Computed values

Ga2Cu4Ti3 (C2/m, No. 12) by r2SCAN meta-GGA → modulus of elasticity in shear 68.7 GPa, modulus of elasticity in tension 177 GPa, Poisson's ratio 0.28, theoretical density 7.14 g/cm³, bulk modulus (K) 133 GPa, universal anisotropic index 0.44
AlFe3 (P4/mmm, No. 123) by r2SCAN meta-GGA → modulus of elasticity in shear 45.0 GPa, modulus of elasticity in tension 123 GPa, Poisson's ratio 0.36, theoretical density 6.61 g/cm³, bulk modulus (K) 151 GPa, universal anisotropic index 29 [measured: AlFe3 (Fm-3m): Young's modulus 141 GPa, density 6.7 g/cm³, bulk modulus 144 GPa (single crystal, single-crystal elastic constants)]
PdZr3O (Cmcm, No. 63) by r2SCAN meta-GGA → modulus of elasticity in shear 67.7 GPa, modulus of elasticity in tension 178 GPa, Poisson's ratio 0.31, theoretical density 7.73 g/cm³, bulk modulus (K) 160 GPa, universal anisotropic index 0.16
Ni2Fe3TiP6O24 (R3, No. 146) by r2SCAN+U → modulus of elasticity in shear 56.1 GPa, modulus of elasticity in tension 147 GPa, Poisson's ratio 0.31, theoretical density 3.49 g/cm³, bulk modulus (K) 131 GPa, universal anisotropic index 0.20